Computed values

## La2PdSiO6 in Pnma
r2SCAN+rVV10 results
magnetic moment: 0.0 μB/atom

## IrO2H in P213, No. 198
a learned potential, on a structure that the potential relaxed and DFT didn't results
volume by a learned potential, on a structure that it relaxed and DFT didn't: 7.92 Å³ per atom
formation energy by a learned potential, on a structure that it relaxed and DFT didn't: -0.818 eV per atom
energy above rivals by a learned potential, on a structure that it relaxed and DFT didn't: 98 meV per atom

## Mn4VNb(210) surface in F-43m, No. 216, no spin
DFT-PBEsol results
surface energy: 3.4 J/m2

## CoMg2O4 in Imma, No. 74
r2SCAN+U results
magnetic moment: 0.0 μB/atom

## CaF2 in P6/mmm, No. 191
DFT (r2SCAN) results
shear modulus: 37 GPa
Young's modulus: 94 GPa
observed: CaF2 (Fm-3m): Young's modulus 110 GPa; CaF2 (cubic, Fm-3m): shear modulus 42 GPa (293 K, polycrystal average from single-crystal data)

## PdSiS3 in Pbam, No. 55, no spin
rev-vdW-DF2 results
volume: 21 Å³/atom

## Mg3O5Se in P-1, No. 2
r2SCAN+rVV10 results
theoretical least direct gap: 4.45 eV

## RuFeCo2S5 in C2/m, No. 12
r2SCAN+rVV10 results
density: 5.37 g/cm³
energy above competing phases: 152 meV/atom
cohesive energy: 4.55 eV/atom
states at Fermi level: 0.08 per eV per atom

## NbVS4 in Pmma
HSE06+D3 results
remark: the magnetic order is undecided
magnetic moment: 0.0 μB/atom

## TaMnCa2O6 in P21/c, No. 14
DFT (r2SCAN) results
magnetic moment: 0.0 μB/atom

## MnAs in P4/nmm, No. 129
DFT (r2SCAN) results
largest atomic moment: 3.63 μB
magnetisation: 0.00 T
size of the spin polarisation at Fermi level: 0.00 %
lead of parallel spins over the best other order: -99 meV per magnetic atom
observed: MnAs (NiAs type, P63/mmc): ordered moment 3.5 μB (powder, for Mn, 130 K, magnetic form factor extrapolated to zero scattering vector, neutron diffraction); MnAs (P63/mmc): saturation magnetisation 0.842 T (298 K)

## Rb4KBaMg8Ga8(NO)F48·2H2O in P1
DFT (r2SCAN) results
formation energy: -3.1 eV/atom

## CoW2MgP4 in R-3m, No. 166
r2SCAN+rVV10 results
volume: 15 Å³/atom

## Ti3Nb2Sb in Ama2
DFT (r2SCAN) results
remark: the magnetic order is undecided
largest atomic moment: 0.66 μB
magnetisation: 0.17 T
size of the spin polarisation at Fermi level: 23 %
lead of parallel spins over the best other order: 2 meV per magnetic atom

## BaB4O7(010) surface in Pmn21, No. 31
DFT (r2SCAN) results
surface energy: 0.8 J/m2

## Bi2Sn5Ag3 in P3m1, No. 156
r2SCAN+rVV10 results
formation energy: 0.0 eV/atom